DFT results

Mo2Cr3Fe (R-3m)
functional: MACE-MPA-0 (machine-learned potential)
remark: without LO-TO splitting
ω_max(Γ): 206 cm-1

Hf2Mn3Ni (R-3m)
functional: PET-OMat-S (machine-learned potential)
remark: without LO-TO splitting
ω_max(Γ): 316 cm-1

Nb5Sn (Cmmm)
functional: PET-MAD-S 1.6 (machine-learned potential)
remark: without LO-TO splitting
ω_max(Γ): 238 cm-1

C10H4Cl2N4Se4 (P21/c)
functional: PET-OMat-S+D3(BJ) (machine-learned potential)
remark: doubtful: it relaxed to a cell whose proportions differ from the given one's by over 8%; without LO-TO splitting
ω_max(Γ): 3117 cm-1

IrGa4Al (I4/mcm)
functional: PET-MAD-S 1.6 (machine-learned potential)
remark: without LO-TO splitting
ω_max(Γ): 443 cm-1

ordered In0.75Ga0.25Se (R3m)
functional: PET-MAD-S 1.6+D3(BJ) (machine-learned potential)
remark: without LO-TO splitting
ω_max(Γ): 262 cm-1

Ca3BiClBr2 (P4/mmm)
functional: SevenNet-0+D3(BJ) (machine-learned potential)
remark: without LO-TO splitting
ω_max(Γ): 211 cm-1

Sc4GaC2Bi (P-6m2)
functional: HSE06
remark: without LO-TO splitting
ω_max(Γ): 568 cm-1

Mg3BN3 (P4/mmm), biaxial ε∥ = +1.5%, (100) plane
functional: PBEsol
remark: without LO-TO splitting
ω_max(Γ): 1719 cm-1

ordered In0.5Ga0.5BN2 (P3m1)
functional: LDA
remark: without LO-TO splitting
ω_max(Γ): 1165 cm-1

TaPt6Ga (P4/mmm)
functional: PET-MAD-S 1.6 (machine-learned potential)
remark: without LO-TO splitting
ω_max(Γ): 173 cm-1

PdNi3Au3In3 (P3m1)
functional: PET-OMat-S (machine-learned potential)
remark: without LO-TO splitting
ω_max(Γ): 216 cm-1

ordered YHf1.5Zr0.5Rh3 (I4mm)
functional: PET-OMat-S (machine-learned potential)
remark: without LO-TO splitting
ω_max(Γ): 191 cm-1

Cd3Hg2ZnTe6 (P3m1)
functional: r2SCAN
remark: without LO-TO splitting
ω_max(Γ): 178 cm-1

Nb3ZrSi2Sn2 (P-6m2)
functional: PET-OMat-S (machine-learned potential)
remark: without LO-TO splitting
ω_max(Γ): 418 cm-1

CrFe6Ge6 (P6/mmm)
functional: PET-OMat-S (machine-learned potential)
remark: without LO-TO splitting
ω_max(Γ): 339 cm-1

Fe6Pd5Ni (Immm)
functional: MACE-MPA-0 (machine-learned potential)
remark: without LO-TO splitting
ω_max(Γ): 219 cm-1

CaCdSn (P6_3/mmc)
functional: HSE06
remark: without LO-TO splitting
ω_max(Γ): 198 cm-1

CoCuAgAl3 (I4/mmm)
functional: PET-OMat-S (machine-learned potential)
remark: without LO-TO splitting
ω_max(Γ): 333 cm-1

NiAgPt5 (R3m)
functional: EAM (force field)
remark: without LO-TO splitting
ω_max(Γ): 224 cm-1

MoP (P6_3/mmc)
functional: PBEsol
remark: without LO-TO splitting
ω_max(Γ): 463 cm-1
experimental value: MoP (P-6m2): highest zone-centre phonon 409 cm⁻¹ (single crystal, Raman at room temperature)

CaLaCo4Ge4 (P4/mmm)
functional: r2SCAN
remark: without LO-TO splitting
ω_max(Γ): 296 cm-1

Cd5OTe4 (I-4m2)
functional: PBEsol
remark: without LO-TO splitting
ω_max(Γ): 290 cm-1

Ba2Ti2SnO8 (C2/m)
functional: PBEsol
remark: without LO-TO splitting
ω_max(Γ): 654 cm-1